First-principles data

With r²SCAN+rVV10, we obtain for copper monoxide (P4_2/mmc, No. 131) a shear elastic modulus of 27 GPa and a Young's modulus (Y) of 78 GPa. As measured, CuO (C2/c) has a shear modulus of 47 GPa (polycrystal, measured elastic data extrapolated to full density) and a Young's modulus of 125 GPa (polycrystal, measured elastic data extrapolated to full density).

With r²SCAN+U, we obtain for CoF3 (C2/m) a V/N of 12.7 Å3/atom. Experiment gives CoF3 (R-3c) a volume of 12.09 Å³/atom (diffraction).

Calculations on VReCl6 (P-1) with r²SCAN+U+rVV10 yield an enthalpy of formation of -1.10 eV per atom.

With r²SCAN, we obtain for FeMn2NbO6 (R3, No. 146) an enthalpy of formation of -2.23 eV per atom.

With PBE, we obtain for K2MnS2 (Ibam, No. 72) a net magnetic moment μ of 0.00 Bohr magnetons per atom.

With r²SCAN, we obtain for alpha-Hg3S2Cl2 (I213) an electronic dielectric permittivity ε_el (r2SCAN meta-GGA) of 4.94.

With r²SCAN+U, we obtain for TiHCl2 (C2/m) a crystallographic density D_x of 2.08 g/cm³ and an energy relative to the most stable decomposition products of 140 meV atom⁻¹.

With r²SCAN, we obtain for MgNY2 (P6_3/mmc, No. 194) a crystallographic density D_x of 4.06 g/cm³, an energy relative to the most stable decomposition products of 116 meV atom⁻¹, a cohesive energy E_c of 4.60 eV per atom and a total DOS at the Fermi energy of 0.47 per eV per atom.

Calculations on LaAc3Fe4O12 (P42/nmc) with r²SCAN+U yield a V/N of 12.6 Å3/atom.

With r²SCAN, we obtain for Ca3LaSbTe3 (P4_2/mcm, No. 132) a V/N of 33.4 Å3/atom.

With r²SCAN, we obtain for La3N5W (Amm2, No. 38) an enthalpy of formation of -1.38 eV per atom.

Calculations on AuCsO2 (Cmcm, No. 63) with r²SCAN yield a V/N of 24.6 Å3/atom.